compound & symmetry & system & functional & theoretical minimum direct band gap [eV] & measured \\
\hline
SrCu2O2 & I41/amd & +2% biaxial strain in the (110) plane & PBE+D4 & 1.600 & unstrained SrCu2O2 (tetragonal, I41/amd): band gap 3.3 eV (direct) \\
LaF3 & Pnma & [100] axis strained uniaxially by +0.5% & PBE & 6.224 & unstrained LaF3 (P-3c1): band gap 10.0 eV (approximate value) \\
RuSi & F-43m & - & GW (G₀W₀@PBE) & 0.498 & RuSi (P213): band gap 0.31 eV (activated resistivity) \\
cubic BAs & F-43m & -0.8% (001) biaxial strain & HSE06@PBE & 4.012 & unstrained BAs (zinc blende, F-43m): smallest direct gap 4.12 eV (300 K, spectroscopic ellipsometry) \\
InGaO3 & Cm & - & PBE+rVV10L & 1.104 & InGaO3 (β-Ga2O3 type, C2/m): band gap 3.3 eV (approximate) \\
ordered Si0.5Ge0.25Sn0.25 & P3m1 & P = 2 GPa & r²SCAN & 0.150 & - \\
BaLaBiCl8 & C2 & [010] axis strained uniaxially by -1% & vdW-DF-C09 & 3.019 & - \\
In5AlP6 & Pm & (001) biaxial strain, ε_∥ = +2%, ε_⊥ = 0 & HSE06@PBE & 1.171 & - \\
Al5P2As2Sb & I-4m2 & using the Ga5P2As2Sb cell parameters & PBEsol0 & 2.281 & - \\
MgZnSiO4 & Imma & - & PBE+D3(BJ) & 3.266 & - \\
CdZn3S3Se & R3m & +2% (0001) biaxial strain & HSE06@PBE & 2.333 & - \\
Hg4Zn4S7Se & P3m1 & [0001] axis strained uniaxially by -3% & HSE06 & 1.173 & - \\
Cd3ZnS2Se2 & Cmm2 & - & HSE06@PBE & 1.806 & - \\
beta-BiI & - & - & rev-vdW-DF2 & 0.577 & band gap 0.09 eV (ARPES) \\
W2SeTe3 & P3m1 & - & LDA & 1.001 & - \\
ordered In0.25Ga0.75N & Cm & - & HSE06@PBE & 2.171 & In0.25Ga0.75N (alloy, P63mc): band gap 2.55 eV (film, 105 nm, 295 K, optical transmission) \\